Q: What does rVV10 give for zinc-blende InSb?
A: The vL is 3.38 km s⁻¹, the transverse speed of sound is 1.84 km s⁻¹ and the Debye temperature (ΘD) is 182 K.
As measured, InSb (F-43m) has a longitudinal speed of sound of 3.7 km/s, a transverse speed of sound of 1.91 km/s (293 K) and a Debye temperature of 202 K.

Q: What does optB86b-vdW give for half-Heusler TiNiSn?
A: The vL is 5.58 km s⁻¹, the transverse speed of sound is 3.12 km s⁻¹ and the Debye temperature (ΘD) is 400 K.
In the lab, TiNiSn (F-43m) shows a Debye temperature of 417 K (calorimetric, low-temperature specific heat).

Task: estimate the LDA result for Nd3Ni13B2 (P6/mmm, No. 191).
Answer: vL 5.66 km s⁻¹, transverse speed of sound 2.97 km s⁻¹ and Debye temperature (ΘD) 428 K
Measurements on Nd3Ni13B2 (P6/mmm) find a Debye temperature of 285.9 K (calorimetric).

Q: What does optB88-vdW give for CsH2PO4 (P2_1/m, No. 11)?
A: The vL is 3.52 km s⁻¹, the transverse speed of sound is 1.87 km s⁻¹ and the Debye temperature (ΘD) is 246 K.

Q: What does AM05 give for θ-Fe4Al13?
A: The vL is 7.78 km s⁻¹, the transverse speed of sound is 4.53 km s⁻¹ and the Debye temperature (ΘD) is 619 K.

Q: What does optB88-vdW give for LiCa3OsO6 (R-3c, No. 167)?
A: The vL is 6.01 km s⁻¹, the transverse speed of sound is 3.36 km s⁻¹ and the Debye temperature (ΘD) is 483 K.

Task: estimate the vdW-DF3-opt2 result for tistarite (Ti2O3).
Answer: vL 8.63 km s⁻¹, transverse speed of sound 4.38 km s⁻¹ and Debye temperature (ΘD) 671 K
Experimentally, it has a longitudinal speed of sound of 8.535 km/s (α-Al2O3 type, 296 K, Hill average of single-crystal constants, ultrasonic pulse), a transverse speed of sound of 4.543 km/s (α-Al2O3 type, 296 K, Hill average of single-crystal constants, ultrasonic pulse) and a Debye temperature of 674 K (calorimetric, specific heat).

Q: What does PBE+D3 give for β-FeSe (P4/nmm, No. 129)?
A: The vL is 3.42 km s⁻¹, the transverse speed of sound is 2.07 km s⁻¹ and the Debye temperature (ΘD) is 242 K.
Measurements on FeSe (P4/nmm) find a Debye temperature of 200 K (roughly, from the speeds of sound, on a single crystal).

Task: estimate the optB88-vdW result for CaF2-type CoSi2.
Answer: vL 7.24 km s⁻¹, transverse speed of sound 3.60 km s⁻¹ and Debye temperature (ΘD) 508 K
When it is measured, the Debye temperature is 520 K (calorimetric, low-temperature specific heat).

Q: What does r²SCAN+D3 give for ε-FeSi?
A: The vL is 8.58 km s⁻¹, the transverse speed of sound is 5.15 km s⁻¹ and the Debye temperature (ΘD) is 773 K.
Experiment gives it a Debye temperature of 520 K.

Task: estimate the rVV10 result for spinel HgCr2Se4.
Answer: vL 3.89 km s⁻¹, transverse speed of sound 1.87 km s⁻¹ and Debye temperature (ΘD) 217 K
When HgCr2Se4 (Fd-3m) is measured, the Debye temperature is 540 K (spinel, high temperature range).

Task: estimate the PBE+D3 result for C40 VSi2 (P6422).
Answer: vL 9.20 km s⁻¹, transverse speed of sound 5.80 km s⁻¹ and Debye temperature (ΘD) 823 K
Experimentally, VSi2 (P6422) has a longitudinal speed of sound of 8.757 km/s (ultrasonic), a transverse speed of sound of 5.535 km/s (ultrasonic) and a Debye temperature of 665 K (calorimetric, low-temperature specific heat).

Task: estimate the revTPSS result for w-InN.
Answer: vL 5.35 km s⁻¹, transverse speed of sound 2.66 km s⁻¹ and Debye temperature (ΘD) 355 K
In experiments on InN (P63mc), the Debye temperature is 660 K (wurtzite, calorimetric, calorimetry).

Q: What does BLYP give for orthorhombic SmCrO3?
A: The vL is 6.40 km s⁻¹, the transverse speed of sound is 3.52 km s⁻¹ and the Debye temperature (ΘD) is 511 K.

Task: estimate the OFR2 result for α-SnS (Pnma).
Answer: vL 3.44 km s⁻¹, transverse speed of sound 2.02 km s⁻¹ and Debye temperature (ΘD) 227 K
In experiments on SnS (Pnma), the longitudinal speed of sound is 3715 m/s (ultrasonic pulse echo), the transverse speed of sound is 1701 m/s (ultrasonic pulse echo) and the Debye temperature is 270 K (orthorhombic, 80 K).

Task: estimate the PBE+D3 result for cubic NiSe2 (remark: D3 may have made this false).
Answer: vL 4.82 km s⁻¹, transverse speed of sound 2.55 km s⁻¹ and Debye temperature (ΘD) 332 K
In the lab, NiSe2 (Pa-3) shows a Debye temperature of 297 K (calorimetric).

Q: What does revPBE+D3 give for hcp Hf (P63/mmc)?
A: The vL is 3.76 km s⁻¹, the transverse speed of sound is 2.10 km s⁻¹ and the Debye temperature (ΘD) is 250 K.
In the lab, Hf (P63/mmc) shows a longitudinal speed of sound of 3671 m/s, a transverse speed of sound of 2000 m/s (hcp) and a Debye temperature of 252 K (99.96% purity).

Task: estimate the rVV10 result for L12 TiRh3.
Answer: vL 6.17 km s⁻¹, transverse speed of sound 3.49 km s⁻¹ and Debye temperature (ΘD) 469 K
In the lab, it shows a Debye temperature of 526 K (calorimetric).

Task: estimate the vdW-DF-cx result for Tl (P63/mmc).
Answer: vL 1.97 km s⁻¹, transverse speed of sound 0.777 km s⁻¹ and Debye temperature (ΘD) 83.0 K
In the lab, it shows a longitudinal speed of sound of 1630 m/s (293 K), a transverse speed of sound of 480 m/s and a Debye temperature of 90 K.

Task: estimate the PBE result for CoSb2O6 (P4_2/mnm, No. 136).
Answer: vL 6.64 km s⁻¹, transverse speed of sound 3.64 km s⁻¹ and Debye temperature (ΘD) 522 K

Q: What does optB88-vdW give for Mg3Cd (P63/mmc)?
A: The vL is 4.26 km s⁻¹, the transverse speed of sound is 2.28 km s⁻¹ and the Debye temperature (ΘD) is 272 K.
In the lab, Mg3Cd (P63/mmc) shows a Debye temperature of 290 K (calorimetric, low-temperature limit).

Task: estimate the LDA result for LaPd2As2 (I4/mmm, No. 139).
Answer: vL 4.56 km s⁻¹, transverse speed of sound 2.24 km s⁻¹ and Debye temperature (ΘD) 281 K
When it is measured, the Debye temperature is 261 K (ThCr2Si2 type, collapsed tetragonal, calorimetric).

Q: What does LAK give for zinc-blende InP (F-43m)?
A: The vL is 5.03 km s⁻¹, the transverse speed of sound is 2.80 km s⁻¹ and the Debye temperature (ΘD) is 307 K.
In the lab, it shows a longitudinal speed of sound of 4.99 km/s, a transverse speed of sound of 3.1 km/s and a Debye temperature of 321 K (zincblende, 0 K).

Q: What does r2SCAN give for Th3P4-type La3Te4?
A: The vL is 3.51 km s⁻¹, the transverse speed of sound is 1.79 km s⁻¹ and the Debye temperature (ΘD) is 187 K.
In experiments on La3Te4 (I-43d), the Debye temperature is 205 K (calorimetric, low-temperature heat capacity).